| formula | space group | system | functional | remark | result | measured |
|---|---|---|---|---|---|---|
| ZnHgBeSe3 | Imm2 | fixed BeHgZnS3 cell | DFT-PBEsol | - | lowest optical phonon at the zone centre (negative if imaginary) -28.97 cm⁻¹ | - |
| PbLaNaSeTe2 | Cmcm | - | DFT (r2SCAN) | - | volume 32 Å³/atom | - |
| TaNS | C2/m | - | r2SCAN+D3(BJ)-ATM | - | static dielectric constant 14 | - |
| Zn2SiO4 (zinc orthosilicate) | Fd-3m | - | DFT-PBEsol | - | volume 10 Å³/atom | Zn2SiO4 (R-3): volume = 12.52 Å³/atom (diffraction) |
| CsNaZnO2 | C2/c | - | r2SCAN+D3(BJ) | - | static dielectric constant 10 | - |
| Al2MnV | F-43m | - | DFT-PBEsol | doubtful: the gap is so narrow that the bands may be inverted | hole mass (harmonic mean over directions) 0.544 m_e | - |
| CaIrO3-type magnesium metagermanate | - | +0.75% axial strain in the [010] direction | PET-OMat-S (machine-learned potential) | - | volume 10 Å³/atom | unstrained MgGeO3 (C2/c): volume = 10.88 Å³/atom (293 K, diffraction) |
| CuAgAsO4 | I-4 | - | HISS | doubtful: it relaxed to a cell whose proportions differ from the given one's by over 8% | hole mass (harmonic mean over directions) 2.309 m_e; shear modulus (Hill average) 22.98 GPa; Young's modulus (Hill average) 61.39 GPa; elastic constant C11 161.1 GPa; elastic constant C12 72.07 GPa; elastic constant C13 52.66 GPa | - |
| CuMoTiZr | F-43m | - | DFT-PBEsol | - | volume 16 Å³/atom | - |
| Bi2In2Se5 | P-3m1 | under biaxial strain of -1.5% in the (0001) plane | BEEF-vdW | - | lowest optical phonon at the zone centre (negative if imaginary) -64.12 cm⁻¹ | - |
| HgCaI2 | R-3m | under biaxial strain of +4.5% in the (11-20) plane | rev-vdW-DF2 | - | energy relative to the unstrained cell 9.493 meV/atom; mean in-plane stress, positive in tension 0.727 GPa | - |
| Cd2SiO4 | I-42d | on the lattice of Zn2SiO4 | optB88-vdW+U | - | theoretical band gap 1.8 eV | - |